Mn2HTeBr (C2) was studied in a test of r2SCAN+rVV10's magnetic order (no splitting calculated) (remark: not an altermagnet), where its average altermagnetic splitting ⟨ΔE⟩ from HSE06 equals 0.000 eV.
MnRu2Se5 (P21) was studied in r2SCAN+rVV10, where its V/N equals 18.9 Å³ per atom.
Within DFT (r2SCAN), Co6BeSi12 (C2/m) is found to have a shear modulus of 70 GPa and a Young's modulus of 189 GPa.
Within diffusion Monte Carlo on cohesion (with LDA's fixed nodes), SrSiAs2 (I-42d) is found to have an E_coh (DMC) of 3.74 eV/atom.
MnCoAl2 (P4/mmm) was studied in DFT (r2SCAN), where its bulk modulus B0 equals 119 GPa.
Ba4Zn3Fe2Si3O16 (P1) was studied in hybrid DFT (HSE06), where its ΔEf equals -2.52 eV/atom.
Be2BCN (Pmmn) was studied in DFT (r2SCAN), where its crystal density equals 2.51 g/cm^3, its energy relative to the most stable decomposition products equals 250 meV per atom and its cohesive energy per atom equals 5.71 eV/atom.
Within r2SCAN+rVV10, Sc2Te3 (Pnma) is found to have a V/N of 28.3 Å³ per atom. As measured, Sc2Te3 (Fddd) has a volume of 29.41 Å³/atom (298 K, diffraction).
Within r2SCAN+rVV10, ScSnSbS5 (P2_1/m) is found to have a ΔEf of -0.96 eV/atom.
Within DFT (r2SCAN), SrBeSi5 (P21/c) is found to have a crystal density of 2.99 g/cm^3, a cohesive energy per atom of 4.28 eV/atom and a density of states at the Fermi level of 0.02 per eV per atom.
Sr2La3Ti2V2N10 (I4/mmm) was studied in DFT (r2SCAN), where its shear modulus equals 76 GPa and its Young's modulus equals 193 GPa.
NaLiS (P4/nmm) was studied in r2SCANh, where its magnetic moment equals 0.00 μ_B/atom.